Compound	Symmetry	Method	Result	expt.
SrGe2	Pnma	r2SCAN	volume 27.1 Å3/atom	SrGe2 (P-3m1): volume 25.11 Å³/atom (diffraction)
Zr4AgIn3	I4/mmm	r2SCAN	ε″ (interband, 3 eV) 14; ε″ (interband, 5 eV) 11	-